Measurements on BiCrO3 (C2/c) at ambient pressure find a volume of 11.79 Å³/atom (130 K, diffraction). SevenNet-0 (machine-learned potential) gives bismuth chromite (BiCrO3) in No. 99 (external pressure of 6 GPa) a cell volume per atom of 12 Å³/atom.
PET-MAD-S 1.6 (machine-learned potential) gives ordered Sn0.5Ge0.25Si0.25 in No. 25 ((001) in-plane biaxial strain of +0.75%) a cell volume per atom of 28 Å³/atom.
DFT-PBEsol gives ordered Mo0.5W0.5O3 in No. 38 ((001) in-plane biaxial strain of -1.6%) a cell volume per atom of 14 Å³/atom.
Measurements on unstrained TaAl3 (I4/mmm) find a volume of 15.75 Å³/atom (293 K, diffraction). PET-OMat-S (machine-learned potential) gives D022 TaAl3 in I4/mmm (-2% uniaxial strain along [001]) a cell volume per atom of 16 Å³/atom.
DFT-PBE gives ScGaAl2O6 in R3 a cell volume per atom of 10 Å³/atom.
WC gives HfMoGe2 in No. 71 a cell volume per atom of 17 Å³/atom.
Measurements on InS (Pnnm) at ambient pressure find a volume of 23.29 Å³/atom (diffraction). PBE+D3(BJ) predicts that indium monosulfide (InS) in No. 194 (external pressure of 1.5 GPa) has a cell volume per atom of 26 Å³/atom.
DFT-r2SCAN gives SrCaRu2O6 in No. 44 a cell volume per atom of 12 Å³/atom.
rev-vdW-DF2 gives ordered Sn0.25Ge0.75Se in No. 2 a cell volume per atom of 25 Å³/atom.
DFT-PBEsol gives Sr2Mn2ZnSn3 in No. 107 a cell volume per atom of 26 Å³/atom.
rev-vdW-DF2 predicts that AlBN2 in No. 25 (external pressure of 1.5 GPa) has a cell volume per atom of 11 Å³/atom.
In experiments on unstrained CdGeO3 (C2/c), the volume is 12.98 Å³/atom (diffraction). DFT-PBEsol predicts that cadmium metagermanate (CdGeO3) in No. 167 ((0001) in-plane biaxial strain of +1%) has a cell volume per atom of 11 Å³/atom.
MACE-MPA-0 (machine-learned potential) gives Sr2RuSnO6 in No. 87 (+1.5% uniaxial deformation along [110]) a cell volume per atom of 13 Å³/atom.
DFT-PBEsol gives PbS2 in I4/mcm (-0.5% biaxial strain in the (100) plane) a cell volume per atom of 23 Å³/atom.
DFT-PBEsol gives PtPb2 in I4/mcm a cell volume per atom of 23 Å³/atom.
DFT-PBE predicts that FePtNi6 in No. 123 (+2% uniaxial deformation along [110]) has a cell volume per atom of 12 Å³/atom.